Ga2Mn6Sn4Zr (space group P6/mmm) by DFT-r2SCAN -> bulk modulus 82 GPa
SnTc2Ti3 (space group P-3m1) by DFT-r2SCAN -> bulk modulus 177 GPa
MnGa2Se4 (space group I-4) by DFT-r2SCAN -> bulk modulus 39 GPa [measured: bulk modulus 44 GPa (low-pressure tetragonal phase, high-pressure X-ray diffraction)]
HfMnGe (space group P-62m) by DFT-r2SCAN -> bulk modulus 125 GPa
CoH6C4O6 (space group P2_1/c) by r²SCAN+rVV10 -> bulk modulus 15 GPa
crednerite (CuMnO2) by r²SCAN+U+rVV10 -> bulk modulus 134 GPa [measured: bulk modulus 116 GPa (monoclinic distorted delafossite, powder, synchrotron XRD in diamond anvil cell)]
SrP (space group P-62m) by r²SCAN+rVV10 -> bulk modulus 50 GPa
La3CuO6 (space group P2/m) by r²SCAN+U -> bulk modulus 128 GPa
Co7Si (space group Fm-3m) by DFT-r2SCAN -> bulk modulus 204 GPa
O5PbTi2 (space group Pmmn) by r²SCAN+U -> bulk modulus 53 GPa
Cu4ErPd (space group F-43m) by DFT-r2SCAN -> bulk modulus 138 GPa
Ge5Ni3Sc2 (space group Cmc2_1) by DFT-r2SCAN -> bulk modulus 121 GPa
FeIrO4 (space group Cmmm) by DFT-r2SCAN -> bulk modulus 217 GPa
DyGaGe5Mn6 (space group P-6m2) by DFT-r2SCAN -> bulk modulus 85 GPa
OSiZr3 (space group Cmcm) by DFT-r2SCAN -> bulk modulus 162 GPa
pseudobrookite-type CoO5Ti2 by r²SCAN+U -> bulk modulus 188 GPa